Calculated properties

DFT (PBEsol) gives rock-salt ScS in Fm-3m (-1.5% uniaxial strain along [001]) a mean atomic volume of 17 Å3/atom. In experiments on unstrained ScS (Fm-3m), the volume is 17.23 Å³/atom (diffraction).
DFT-LDA gives Sn2Se3Te in P-6m2 a calculated Eg of 0.0 eV.
TM gives monoclinic V2NbC2 in No. 15 (remark: doubtful: it includes the strain energy of another functional's geometry) a formation enthalpy of -0.6 eV atom⁻¹.
DFT (r2SCAN) gives monoclinic Ga3AlN3As in No. 6 (ε_biax = +1.2% in the (001) plane) a lowest zone-center optical phonon frequency (negative if imaginary) of 72.06 cm⁻¹.
hybrid DFT (HSE06) predicts that tetragonal AgCd2InSe4 in No. 121 has a calculated Eg of 1.2 eV.
PET-OMat-S (machine-learned potential) predicts that trigonal MgHg2STe2 in No. 156 has a modulus of rigidity (Hill average) of 13.97 GPa, a Young's modulus (Voigt–Reuss–Hill average) of 37.27 GPa, an elastic constant C11 of 60.92 GPa, an elastic constant C12 of 28.09 GPa, an elastic constant C13 of 23.81 GPa and an elastic constant C33 of 62.85 GPa.
HISS gives monoclinic Zr2PbGeS6Se2 in No. 8 (ε_biax = +1% in the (100) plane) a calculated minimum direct band gap of 1.613 eV.
DFT (r2SCAN) gives trigonal CdMg7S5Se3 in No. 156 a mean atomic volume of 24 Å3/atom.